r2SCAN meta-GGA predicts that Be substituting for Co in L12 TaCo3 [Pm-3m] (8.33% Be) has an a-axis lattice constant of 3.595 Å, an average distance from the dopant site to its 12 nearest neighbors of 2.534 Å and a relative change in volume per atom of -0.486 %.
HSEsol+SOC gives Rh3Ir [Pmmm, orthorhombic] a DOS within ~0.2 eV of EF of 0.898 states/eV per atom and a mean magnitude of the group velocity on the Fermi surface of 5.343 10⁵ m/s.
BEEF-vdW gives ZnCd3S4(11-20) surface [R3m, rhombohedral] (10.1 Å thick film) (remark: doubtful: it includes the strain energy of another functional's geometry) an E_surf of 0.39 J/m2.
PET-OMat-S (machine-learned potential) predicts that Tm2Ni2Al [Immm] has an atomic volume of 18.1 Å3/atom.
HISS predicts that a thin (100)-oriented layer of BiMgS2Br (film thickness ~13 Å, plane indexed on the ordered lattice, In replacing the outermost Bi atoms) has an EA of 3.39 eV.
DFT (PBEsol) predicts that U2SbN2 [P-3m1] has an a-axis lattice constant of 3.814 Å, a lattice parameter c of 7.139 Å, a crystallographic density Dx of 11.55 g/cm³, a mean NN distance of 2.407 Å and a minimum nearest-neighbour distance of 2.232 Å. Experimentally, U2SbN2 ((Na0.25Bi0.75)2O2Cl type, I4/mmm) has a density of 11.116 g/cm³ (X-ray density).
HISS predicts that Br on the I site (BrI) (3-fold site) in americium(II) iodide [P21/c, monoclinic] (sublattice concentration 1/16) has a cell spin magnetic moment of 56 μB and a max. atomic spin moment ms of 6.738 μB.
HSE06 hybrid DFT predicts that Al5Ag2Ni(11-20) surface [R3m, rhombohedral] (5.7 Å thick film) has a calculated band-gap energy of 0.00 eV.
EAM (force field) predicts that CuAu3 [Pmmm, orthorhombic] has an atomic volume of 15.4 Å3/atom. Experiment gives CuAu3 (Pm-3m) a volume of 17.07 Å³/atom (diffraction).
r2SCAN meta-GGA predicts that Bi on the Mn site (BiMn) (8-fold site) in Mn2La3Sb3O14 [R-3m, rhombohedral] (sublattice concentration 1/4) has an a-axis lattice constant of 7.607 Å, a lattice parameter c of 18.05 Å, an average distance from the dopant site to its 2 nearest neighbors of 2.266 Å and a relative change in volume per atom of 2.658 %.
PET-OMat-S (machine-learned potential) predicts that AlAgSTe [Cc, monoclinic] has an E_f of -0.54 eV per atom.
r2SCAN meta-GGA gives Fe3Ti2Ge2 [R3m, rhombohedral] a DOS within ~0.4 eV of EF of 0.573 states/eV per atom, a DOS spin polarization near EF of -39.87 % and a max. atomic spin moment ms of 1.627 μB.
mBJ predicts that Mg on the Ti site (MgTi) in LN-type zinc metatitanate (25% Mg doping) has a calculated widest band gap in the vicinity of the Fermi level of 2.400 eV and a calculated electronic gap between occupied and empty levels of 0.789 eV. As measured, undoped ZnTiO3 (R-3) has a band gap of 3.06 eV.
DFT (PBEsol) gives the (11-20) surface of LiRuO3 [R3c] (7.5 Å film) a DOS within ~0.2 eV of EF of 0.528 states/eV per atom.
HSE06 hybrid DFT predicts that Ir5W4Ta(1 1 0) surface [P4/mmm, tetragonal] (5.9 Å thick film) has a DOS within ~0.2 eV of EF of 0.683 states/eV per atom.
DFT (PBEsol) predicts that a neutral Cu interstitial in Cu3TeS3F [R3m] (32-atom cell, from the pure elements) has an E_form of 0.75 eV.